DFT results

PbSb2S2Te2 in R3m / rev-vdW-DF2 / E_form -0.10 eV/atom
Al2GaInSb4 in #8 / DFT (PBE) / E_form -0.14 eV/atom
AlBiSc2O6 in #8 / MACE-MPA-0 (machine-learned potential) / E_form -2.82 eV/atom
In2Li3 in #164 / vdW-DF-cx / E_form -0.16 eV/atom [measured: In2Li3 (R-3m): formation enthalpy = -130.5 kJ/mol (298 K, solution calorimetry in liquid tin)]